DFT results

L10 NiZn, under uniaxial strain of +1.5% in the [100] direction by DFT (PBEsol) => density of states within about 0.2 eV of the Fermi energy 0.304 states/eV per atom, strain energy 0.811 meV atom⁻¹, uniaxial stress (tension positive) 1.620 GPa
MgGeI4, two-dimensional crystal by DFT (PBEsol) => ionization energy 5.80 eV
altaite (lead(II) telluride) by DFT-LDA => V/N 32.2 A^3/atom [experiment: volume = 33.60 Å³/atom (diffraction)]
NiAs-type MoN (P63/mmc), +1% biaxial strain in the (0001) plane, other dimensions held by PET-OMAD-S (machine-learned potential) => strain energy 4.419 meV atom⁻¹, average in-plane normal stress (+ tensile, − compressive) 7.106 GPa
2H delafossite YCuO2 by r2SCAN meta-GGA => minimum optical phonon frequency ω_min at the Γ point (imaginary modes negative) 39.55 cm^-1, mean electronic dielectric constant ε∞ 4.636, zero-frequency electronic refractive index (directional average) 2.153, Δn (ne − no) -0.155
MgZnSiO4 (#74), under uniaxial strain of +2.4% in the [001] direction by DFT (PBEsol) => maximum distance from O to its first-shell neighbors 1.678 Å, average transverse strain -0.697 %
Hg3STe2 (#156), +1.5% uniaxial deformation along [0001], cell otherwise fixed by DFT (PBEsol) => minimum optical phonon frequency ω_min at the Γ point (imaginary modes negative) 19.26 cm^-1
H4MnO2Br2 (#12), under uniaxial strain of +1% in the [010] direction by DFT (PBEsol) (remark: not the ground state; doubtful) => orientationally averaged effective hole mass (harmonic average) 1.654 m_e